Simulation summary

Within r2SCAN, palladium monosulfide (space group P4₂/mmc) is found to have a calculated band gap of 0.00 eV. In the lab, PdS (P42/m) shows an optical gap of 1.6 eV (at an unstated temperature).